Simulation summary

[HSE03] PbHgSe2, 2D sheet, isotropic in-plane strain of +1.5% (remark: doubtful): IP = 6.39 eV
[PBEsol+U] FeAlO3 [R32, #155]: total magnetic moment per atom = 0.00 μ_B/atom; vs observed: FeAlO3 (orthorhombic, Pna21): saturation moment per atom = 0.08 μB (powder, approximate, spontaneous magnetization per Fe)
[bond-order (force field)] ZnCdTe2 [I-42d]: volume per atom = 30.5 Å^3/atom
[HSE06@PBE] HfSi2O6 [C2, #5]: computed energy band gap = 6.74 eV
[PBE0@PBE] PbSnI6 [R3, #146], +2.25% [1-100]/[0001] shear strain: computed energy band gap = 1.81 eV
[PBE+D3(BJ)] BaBiO2Br [I4mm, #107]: volume per atom = 23.1 Å^3/atom
[rigid-ion Morse (force field)] TiSi2O6 [C222, #21], ordered, space group P2, 33% unlike pairs: volume per atom = 15.4 Å^3/atom
[r2SCAN] SiSn [P63mc, #186], external pressure of 2 GPa: volume per atom = 26.4 Å^3/atom
[PBE] lithium cesium chromate (CsLiCrO4) [F-43m, #216], biaxial ε_∥ = -1.5%, (111) plane: volume per atom = 19.5 Å^3/atom
[r2SCAN+D3(BJ)] CdCl2 [R-3m]: volume per atom = 24.7 Å^3/atom; vs observed: volume = 24.94 Å³/atom (diffraction)
[PBE] tetragonal barium titanium oxide [P4mm, #99], uniaxially strained by -2% along [001]: computed minimum direct band gap = 2.260 eV; vs observed: unstrained BaTiO3 (tetragonal, P4mm): smallest direct gap = 3.05 eV (single crystal, 298 K, from k^2 extrapolation, optical absorption edge)
[SevenNet-0 (machine-learned potential)] SrVBi2 [I4/mmm]: c44 = 12.60 GPa